First-principles data

Ge3Si5 (Cm) (+1.5% uniaxial strain along [100], other dimensions held) was studied in GGA-PBEsol, where its electron effective mass m* equals 0.27 mₑ.

Within GGA-PBE, GaIn<sub>2</sub>BN<sub>4</sub> (Pm) is found to have a V/N of 12.1 A^3/atom.

WCr3O12 (Pm) (+3% biaxial strain in the (001) plane) was studied in rVV10, where its d<sub>max</sub> from W to its first coordination shell equals 1.942 Å and its lattice strain perpendicular to the (001) planes equals -4.085 %.

Experimentally, Sn (Fd-3m) has a volume of 34.19 Å³/atom (diffraction). α-Sn (Fd-3m) was studied in MACE-MPA-0 (machine-learned potential), where its V/N equals 35.8 A^3/atom.

Within GGA-PBE, Zr3Si3N8 (P-6) (remark: doubtful: it includes the strain energy of another functional's geometry) is found to have an enthalpy of formation of -1.12 eV/atom.

Within r²SCAN, Cd<sub>4</sub>CF<sub>4</sub> (I4/mmm) is found to have a theoretical E<sub>gap</sub> of 1.67 eV.

Within PET-OMAD-S (machine-learned potential), TiTa (Cmmm) is found to have an enthalpy of formation of 0.05 eV/atom.

Within GGA-PBEsol, TiMoGe<sub>2</sub>Si<sub>2</sub> (C2) (remark: doubtful: it includes the strain energy of another functional's geometry) is found to have an enthalpy of formation of -0.45 eV/atom.

Experimentally, WS2 (P63/mmc) has a Young's modulus of 302.4 GPa (monolayer). Experimentally, WS2 (single layer, P63/mmc) has a hole mass of 0.4 m_e (monolayer, film, 110 K, ARPES). Within r2SCAN+rVV10, 2H-WS2 (P63/mmc) is found to have a hole effective mass (harmonic mean over directions) of 0.656 mₑ, a G<sub>Hill</sub> of 43.24 GPa, a Young's modulus (Voigt–Reuss–Hill average) of 104.7 GPa, an elastic modulus C<sub>11</sub> of 256.2 GPa and an elastic modulus C<sub>12</sub> of 59.40 GPa.

Within r²SCAN, ordered PbS<sub>0.5</sub>Se<sub>0.5</sub> (P4/mmm) is found to have a volumetric mass density of 7.758 g/cm^3, an average nearest-neighbor distance ⟨d<sub>NN</sub>⟩ of 3.039 Å, an a of 4.301 Å, a unit-cell parameter c of 6.078 Å and a minimum Pb–neighbor distance d<sub>min</sub> of 3.039 Å.

As measured, PbSe0.5Te0.5 (alloy, Fm-3m) has a band gap of 0.3 eV (300 K, optical gap). Within WC, ordered PbSe<sub>0.5</sub>Te<sub>0.5</sub> (P-4m2) is found to have a theoretical minimum direct band gap of 0.701 eV.

CdSnSe<sub>2</sub> (P4/nmm) was studied in rSCAN, where its electronic density of states near the Fermi level (within about 0.2 eV) equals 0.228 states/eV per atom.

Within GGA-PBEsol, La3Al3N2O6 (Cm) (+2.4% uniaxial strain along [001]) is found to have a strain energy of 4.172 meV per atom and a stress along the uniaxial loading direction (positive for tension) of 3.854 GPa.

LuPtCd<sub>2</sub> (P4/mmm) was studied in GGA-PBEsol, where its enthalpy of formation equals -0.48 eV/atom.

YScAl<sub>2</sub>N<sub>4</sub> (Pmm2) (-1% biaxial strain in the (001) plane) was studied in GGA-PBE, where its theoretical minimum direct band gap equals 0.856 eV.

ordered W<sub>0.5</sub>Mo<sub>0.5</sub>N (P-6m2) (P-6m2 order with 6% unlike pairs) was studied in GGA-PBE (remark: doubtful: it includes the strain energy of another functional's geometry), where its relative energy vs. the P-6m2 ordering with 12% heteroatomic pairs equals 2.043 meV per atom.